Q: What does GGA-PBEsol give for Mg2AgInSe4 [I-42m] (+0.75% biaxial strain in the (100) plane) (remark: doubtful)?
A: The ⟨ε∞⟩ is 6.719 and the orientationally averaged refractive index in the long-wavelength limit is 2.592.

Task: estimate the GGA-PBEsol result for Ti4CoCu3 [P4mm, tetragonal].
Answer: elastic modulus C33 191.0 GPa, elastic modulus C44 92.95 GPa, Poisson's ratio (Voigt–Reuss–Hill average) 0.321, longitudinal sound velocity vl (polycrystalline) 5.882 km/s, shear sound speed (polycrystalline) 3.022 km/s and elastic Debye temperature θD 422.6 K

Task: estimate the HSE result for NaAlSnO4 [I-4, tetragonal].
Answer: calculated minimum direct energy gap 4.976 eV

Task: estimate the DFT-LDA result for Rb3NaLiI5 [Imm2].
Answer: harmonic average of the effective mass of holes over crystal directions 0.882 m₀

Q: What does HSE give for MgSn2S3 [P-3m1]?
A: The calculated minimum direct energy gap is 0.587 eV.

Task: estimate the HSE result for B2NP [P-4m2] (at 2 GPa) (remark: without LO-TO splitting).
Answer: maximum zone-center phonon frequency (no LO-TO splitting) 961 1/cm

Q: What does PBEsol on HSE06 bands + SOC give for 4H-SiC?
A: The directionally averaged electron mobility at 300 K is 1245 cm2/V·s, the μe in the basal plane at 300 K is 1175 cm2/V·s, the electron mobility parallel to c at 300 K is 1385 cm2/V·s, the electron mobility (strain-plane average, 300 K) is 1175 cm2/V·s, the 300 K electron mobility, perpendicular to the plane of strain is 1385 cm2/V·s and the direction-averaged hole drift mobility at 300 K is 126.9 cm2/V·s.
In experiments on SiC (P63mc), the electron mobility is 1000 cm²/(V s) (4H), the electron mobility is 1000 cm²/(V s) (4H, in the basal plane, 298 K, low doping), the electron mobility is 1000 cm²/(V s) (4H, along c, 298 K, light doping, 1e14 cm-3) and the hole mobility is 120 cm²/(V s) (4H, 300 K).

Q: What does r²SCAN give for SiGeO4 [P1, triclinic] (pressurized to 2 GPa)?
A: The calculated energy gap is 5.23 eV.

Task: estimate the HSE result for KC [Immm, orthorhombic].
Answer: V/N 26.4 Å^3/atom
In experiments on KC (C2/m), the volume is 32.07 Å³/atom (diffraction).

Q: What does r²SCAN give for PNO [P-4, tetragonal]?
A: The lattice parameter a is 4.626 Å, the c-axis length is 6.982 Å, the density ρ is 2.711 g/cc and the average nearest-neighbour interatomic distance is 1.540 Å.

Task: estimate the r²SCAN result for Mg3CdSSeTe2 [Cm, monoclinic] (pressurized to 1 GPa) (remark: without LO-TO splitting).
Answer: maximum zone-center phonon frequency (no LO-TO splitting) 319 1/cm

Q: What does r²SCAN give for Hf4PtCo [P4/mmm, tetragonal] (remark: without LO-TO splitting)?
A: The maximum zone-center phonon frequency (no LO-TO splitting) is 177 1/cm.

Q: What does HSE give for LaRu [P63/mmc, hexagonal]?
A: The V/N is 25.3 Å^3/atom.

Task: estimate the HSE result for Pb2MgN6C6O6 [R-3].
Answer: V/N 11.0 Å^3/atom

Q: What does PBE0 give for SrIn2O4 [Pnma]?
A: The calculated minimum direct energy gap is 4.259 eV.
As measured, it has a band gap of 3.67 eV (orthorhombic, powder, diffuse reflectance).

Task: estimate the GGA-PBEsol result for Mn3ZnC [Pm-3m, cubic] ((110) biaxial strain, ε∥ = +2.4%, ε⊥ = 0).
Answer: magnetic moment 1.35 μ_B/atom
In the lab, unstrained Mn3ZnC (cubic perovskite, Pm-3m) shows a saturation moment per atom of 0.942 μB (ferromagnetic cubic phase, extrapolated from 231 K).

Task: estimate the optPBE-vdW result for MgLa2TlN [P4/mmm, tetragonal].
Answer: electronic DOS in a window of about ±0.4 eV centered on the Fermi energy 0.474 states/eV per atom

Q: What does MACE-MPA-0 (machine-learned potential) give for LaCu2Si3 [P6/mmm, hexagonal]?
A: The softest optical mode frequency at q = 0 (negative if unstable) is 98.43 1/cm.

Q: What does HSE give for CdPt2In [Pmm2]?
A: The calculated energy gap is 0.00 eV.

Task: estimate the r²SCAN result for Ba2MnO2Cl2 [I4/mmm] (remark: not the ground state).
Answer: maximum local spin moment 4.297 μB

Task: estimate the HISS result for Pb2CdS3 [Immm, orthorhombic].
Answer: calculated minimum direct energy gap 2.003 eV

Task: estimate the TM result for SrRh2B2N [I4/mmm].
Answer: heat of formation -0.75 eV atom⁻¹

Q: What does r2SCAN+SOC give for YZrAs2 [R-3m, rhombohedral] (same cell size and shape as YZrP2)?
A: The electronic DOS in a window of about ±0.2 eV centered on the Fermi energy is 0.379 states/eV per atom and the mean Fermi velocity ⟨vF⟩ is 6.425 10⁵ m/s.

Q: What does PET-OMAD-S (machine-learned potential) give for half-Heusler LiAlSi?
A: The V/N is 17.1 Å^3/atom.
In experiments on it, the volume is 17.38 Å³/atom (diffraction).

Task: estimate the DFT-LDA result for YGaOSe2 [P4/nmm, tetragonal].
Answer: softest optical mode frequency at q = 0 (negative if unstable) -103.8 1/cm

Q: What does GFN1-xTB (tight binding) give for CSi9 [Imm2, orthorhombic]?
A: The V/N is 19.4 Å^3/atom.

Task: estimate the GGA-PBEsol result for Ca4PdZn [P4/mmm, tetragonal].
Answer: heat of formation -0.30 eV atom⁻¹

Task: estimate the GGA-PBEsol result for Cu2B2STeSe2 [C2, monoclinic] (remark: doubtful).
Answer: total (electronic + ionic) dielectric constant 11.3

Q: What does HSE give for Nb2FePtSn2 [I-42d, tetragonal] ((100) biaxial strain, ε∥ = +3%, ε⊥ = 0)?
A: The calculated energy gap is 1.04 eV.

Task: estimate the r²SCAN result for Ga3AlP2As2 [Cmm2, orthorhombic].
Answer: lattice parameter a 7.864 Å, b-axis lattice constant 7.865 Å, c-axis length 5.566 Å, density ρ 4.322 g/cc and average nearest-neighbour interatomic distance 2.394 Å

Q: What does r²SCAN give for Rb2PdF5 [P4/mmm, tetragonal] (pressurized to 5 GPa)?
A: The softest optical mode frequency at q = 0 (negative if unstable) is 73.62 1/cm.

Task: estimate the r²SCAN result for GeSiC2 [R3m, rhombohedral] (pressurized to 10 GPa).
Answer: calculated minimum direct energy gap 2.332 eV